Within Boltzmann equation in the hybrid HSE06, TaCuO3 (space group C2/m) (temperature: 300) is found to have a mean lattice thermal conductivity at 300 K by the Boltzmann equation in HSE06 of 4.36 W/(m K), a lattice thermal conductivity in its worst direction at 300 K by the Boltzmann equation in HSE06 of 2.54 W/(m K), a ratio of the best direction's lattice thermal conductivity to the worst's at 300 K by the Boltzmann equation in HSE06 of 2.74, a mean width of the phonons, as a share of their frequency, at 300 K by the Boltzmann equation in HSE06 of 2.32 % and a share of the lattice thermal conductivity that is tunnelling between modes at 300 K by the Boltzmann equation in HSE06 of 6.93 %. Ga3AsTe2Se (space group Cm) was studied in rev-vdW-DF2, where its net magnetic moment equals 0.00 μB/atom. RhNi3Sm4 (space group Pmm2) was studied in phonons alone in r²SCAN, at 300 K, where its mean free path of electrons at 300 K in r2SCAN, with any correction for spin-orbit coupling equals 4.2 nm and its phonon-limited resistivity at 300 K in r2SCAN, with any correction for spin-orbit coupling equals 35.05 μΩ cm. ordered MgSe0.2S0.8 (space group I4/mmm) was studied in Kwant, on bands from HSE06 with spin-orbit coupling (remark: or less, for an indirect gap, without phonons), where its peak forward tunnelling current equals -6 log₁₀ of A/cm² and its tunnelling current at a reverse bias of 0.3 V equals -6 log₁₀ of A/cm². Rh2BaSi9 (space group C2/c) (start: HSE06) was studied in G0W0@HSE06 (with r²SCAN's spin-orbit coupling added), where its least direct gap by G0W0 from HSE06 with spin-orbit coupling equals 0.64 eV and its excess of the least direct gap over the band gap by G0W0 from HSE06 with spin-orbit coupling equals 0.20 eV. Within Slack's formula on r²SCAN's elastic constants, β-GaLiO2 is found to have a lattice thermal conductivity at 300 K by Slack's formula of 5.3 W/(m K). In the lab, it shows a thermal conductivity of 17 W/(m K) (single crystal, 295 K, 3-omega). Co2ZrHf2Si3 (space group Cmcm) was studied in r²SCAN, where its ratio of the second-greatest to the greatest of the three principal plasma energies equals 0.92, its share of sunlight that a flat surface absorbs equals 49 %, its transmittance of daylight through a film 10 nm thick equals 26 %, its plasmonic quality −ε1/ε2 at 633 nm equals 0.00, its reflectance at 633 nm equals 49 % and its contrast of the reflectance between polarisations at 633 nm equals 8 points. Within r²SCAN, the (110) surface of SrCaLaBiO6 (space group P21) is found to have a surface energy of 1.20 J/m2.